Formula & Symmetry & Case & measured & Theory & Remark & Result \\
\hline
tetragonal zirconium monosulfide & P4/nmm, no. 129 & - & - & r2SCAN+rVV10 & - & mean density of states in a window of roughly ±0.4 eV centred on E_F 0.569 states/eV per atom \\
TiRuNiPt & Pmmm & - & - & DFT (r2SCAN) & - & mean density of states in a window of roughly ±0.4 eV centred on E_F 0.859 states/eV per atom \\
rhombohedral Zr3TaS8 & R-3m, no. 166 & - & - & HSE06+D3(BJ) & - & mean density of states in a window of roughly ±0.4 eV centred on E_F 0.264 states/eV per atom \\
Sc10Sn3Sb3 & P-62m & - & - & r2SCAN-L & - & mean density of states in a window of roughly ±0.4 eV centred on E_F 0.821 states/eV per atom \\
trigonal Ba3MnSb2O9 & P-3m1, no. 164 & - & Ba3MnSb2O9 (C2/c): ordered moment = 4.08 μB (for Mn, 2.3 K, powder neutron diffraction) & DFT-PBEsol & - & mean density of states in a window of roughly ±0.4 eV centred on E_F 0.132 states/eV per atom; electron spin polarization in an energy window around E_F 49.12 %; largest on-site spin moment 3.927 μ_B \\
triclinic AgHgF6 & P-1, no. 2 & - & - & DFT (r2SCAN) & - & mean density of states in a window of roughly ±0.4 eV centred on E_F 0.227 states/eV per atom \\
hexagonal Hf3Ir2Au3 & P-62m, no. 189 & cadmium-for-gold substitution, 1 of 9 replaced & - & DFT (r2SCAN) & doubtful & mean density of states in a window of roughly ±0.4 eV centred on E_F 0.452 states/eV per atom \\
HfRuGa5 & P4/mmm & neutral C interstitial, 28-atom cell & - & mBEEF & - & mean density of states in a window of roughly ±0.4 eV centred on E_F 0.346 states/eV per atom \\
rhombohedral PtAg4 & R-3m, no. 166 & zinc-for-silver substitution (next to 12 Ag), 1 of 28 replaced & - & DFT-PBEsol & - & mean density of states in a window of roughly ±0.4 eV centred on E_F 0.334 states/eV per atom \\
Sc2ZrNi4Si4 & Immm & Ge substituting for Si (9-fold site), 12.5% Ge & - & HISS & - & mean density of states in a window of roughly ±0.4 eV centred on E_F 0.316 states/eV per atom \\
quadruple perovskite SrFe4Cu3O12 & Im-3 & - & - & DFT (r2SCAN) & doubtful & mean density of states in a window of roughly ±0.4 eV centred on E_F 0.240 states/eV per atom; electron spin polarization in an energy window around E_F 13.15 %; largest on-site spin moment 3.271 μ_B \\
monoclinic ordered Hf1.5Zr1.5PAs & Cm, no. 8 & - & - & DFT (r2SCAN) & - & mean density of states in a window of roughly ±0.4 eV centred on E_F 0.509 states/eV per atom; ΔE_mix vs. Cmcm Hf3PAs and Cmcm Zr3PAs -0.073 meV/atom \\